trigonal Pb₃S₂Se (P3̄m1, trigonal) was studied in HSE06@PBE, where its calculated lowest direct band-gap energy E_dir equals 0.587 eV. Within mBJ, rhombohedral Li₂TaSbO₆ (R3, rhombohedral) is found to have a calculated lowest direct band-gap energy E_dir of 4.705 eV. Within GW (G0W0 from PBE), rock-salt CaSe is found to have a calculated lowest direct band-gap energy E_dir of 4.604 eV. Experiment gives it a smallest direct gap of 4.9 eV (NaCl type, single crystal, 2 K, direct gap at X point). anatase HfO₂ was studied in DFT (PBEsol), where its calculated lowest direct band-gap energy E_dir equals 4.558 eV. When HfO2 (phase not stated) is measured, the smallest direct gap is 5.9 eV. cinnabar HgTe was studied in hybrid DFT (HSE06), where its calculated lowest direct band-gap energy E_dir equals 0.993 eV. Experimentally, HgTe (F-43m) has a band gap of 0 eV (a semimetal, at an unstated temperature). Within PW91, an atomically thin sheet of Hf₃Se₅Te (biaxial in-plane strain ε = -1.2%) (remark: doubtful: the gap is so narrow that the bands may be crossed or inverted) is found to have a calculated lowest direct band-gap energy E_dir of 0.286 eV. Within hybrid DFT (HSE06), tetragonal ScTaO₄ (I4̄m2, tetragonal) (under uniaxial strain of -1.5% in the [100] direction) is found to have a calculated lowest direct band-gap energy E_dir of 4.476 eV. Within GW (G0W0 from PBE), hexagonal Ba₃S₂Se (P6̄m2, hexagonal) is found to have a calculated lowest direct band-gap energy E_dir of 3.462 eV. orthorhombic W₂MoO₉ (Cmmm, orthorhombic) (biaxially strained by +2.4% in the (001) plane) was studied in DFT (PBEsol), where its calculated lowest direct band-gap energy E_dir equals 0.831 eV. hexagonal TiCrS₄ (P6̄m2, hexagonal) was studied in hybrid DFT (HSE06) (remark: doubtful), where its calculated lowest direct band-gap energy E_dir equals 0.961 eV. tetragonal Sr₂AlTaO₆ (P4/mmm, tetragonal) (biaxially strained by +1.5% in the (110) plane) was studied in HSE06@PBE, where its calculated lowest direct band-gap energy E_dir equals 3.487 eV. monoclinic Ga₃AlO₆ (Cm, monoclinic) (biaxially strained by +1% in the (100) plane) was studied in GW (G0W0 from PBEsol), where its calculated lowest direct band-gap energy E_dir equals 4.396 eV. Measurements on Al0.5Ga1.5O3 (alloy, monoclinic beta, C2/m) find a band gap of 5.15 eV (film, XPS energy loss onset). Within hybrid DFT (HSE06), trigonal Al₄Se₃S (P3m1, trigonal) (biaxially strained by -1.5% in the (0001) plane) is found to have a calculated lowest direct band-gap energy E_dir of 3.166 eV. Within PBE0@PBE, M'-LuTaO₄ is found to have a calculated lowest direct band-gap energy E_dir of 7.079 eV. trigonal WSSe (P3̄m1, trigonal) was studied in GW (G0W0 from PBE) (remark: doubtful), where its calculated lowest direct band-gap energy E_dir equals 2.398 eV. In the lab, WSSe (alloy, P63/mmc) shows an optical gap of 1.77 eV (1 layer, micro-photoluminescence peak). Within DFT (r2SCAN), Ti2Si3C5 (P3m1) (+1% uniaxial strain along [0001], other dimensions held) is found to have a calculated lowest direct band-gap energy E_dir of 1.431 eV.